DFT results

When antiperovskite Mg₃NAs (space group Pm3̄m) (at 10 GPa) is calculated with LAK, the calculated band gap is 2.06 eV.
When ZnAsS (space group Pmn2₁) is calculated with LDA, the DOS near EF (about ±0.2 eV) is 0.296 states/eV per atom.
When niobium arsenide (space group I4₁md) (-1% biaxial strain in the (110) plane) is calculated with CHGNet 0.3.0 (machine-learned potential), the atomic volume is 17.8 Å³ per atom. Experimentally, unstrained NbAs (I41md) has a volume of 17.39 Å³/atom (diffraction).
When AgNCO (space group Cmcm) is calculated with r2SCAN+D3(BJ), the b is 10.94 Å, the cell length c is 5.830 Å, the mass density is 4.242 g/cc and the nearest-neighbor distance averaged over all atoms is 1.433 Å. In the lab, it shows a = 3.88, b = 10.752, c = 5.804 Å (crystal structure redetermination, on the paper's own axes) and a density of 4.107 g/cm³ (orthorhombic, single crystal, X-ray density, X-ray diffraction).